Compound  Space group  System  Theory  Calculated band gap [eV]  lab value
rhombohedral MgZn4S5  R3m, rhombohedral  (0001) plane strained biaxially by +3%, remaining dimensions unchanged  PBE+D3  2.27  -
wurtzite ZnS  P6_3mc, hexagonal  under biaxial strain of +1% in the (0001) plane  HSE06@PBE  3.17  unstrained ZnS (2H, P63mc): band gap 3.91 eV (2 K, gap at Gamma)
monoclinic Sn5S3Se7  Cm, monoclinic  under biaxial strain of +2.4% in the (010) plane  r2SCAN+rVV10  0.80  -
cubic ZnCdRh4O8  F-43m, cubic  -  HSE06@PBE  2.33  -
rhombohedral Cu3TeS3Cl  R3m, rhombohedral  -  hybrid DFT (HSE06)  1.77  -
monoclinic In5BN6  Cm, monoclinic  -  DFT-PBEsol  0.00  -
monoclinic Ni2Cu5  C2/m, monoclinic  under biaxial strain of -1% in the (001) plane  DFT-PBE  0.00  -
ilmenite-type MgSnO3  R-3  -  DFT-PBEsol  2.83  MgSnO3 (phase not stated): optical gap 3.38 eV (film, direct allowed, spray-deposited from 1:1 Mg:Sn solution, annealed at 500 C, Tauc plot)
trigonal Ga4Se3S  P3m1, trigonal  -  GW (G0W0@PBE)  1.79  -
t-HfO2  -  uniaxial strain ∥ [001]: -1.5%  HSE06@PBE  6.41  unstrained HfO2 (phase not stated): band gap 5.65 eV (300 K)
GeSi3O8  C2  +1.6% biaxial strain in the (001) plane  WC  5.03  -
trigonal ZrSSe  P3m1, trigonal  -  PBE+D3(BJ)  0.40  ZrSSe (P-3m1): band gap 1.46 eV (single crystal, n-type, approximate)
cubic HgF2  Fm-3m, cubic  -  PBE+D3(BJ)  0.83  -
tetragonal Pb4SnS5  I4/mmm, tetragonal  -  LAK  0.40  Pb0.8Sn0.2S (alloy, Pnma): band gap 1.22 eV (295 K, diffuse reflectance)
Ag  C2/m  +2.4% biaxial strain in the (001) plane  DFT-PBE  0.00  unstrained Ag (Fm-3m): band gap 0 eV (a metal, no gap)
tetragonal Mn3Ag2Cu5  P4/mmm, tetragonal  under biaxial strain of +1.6% in the (001) plane  DFT (LDA)  0.00  -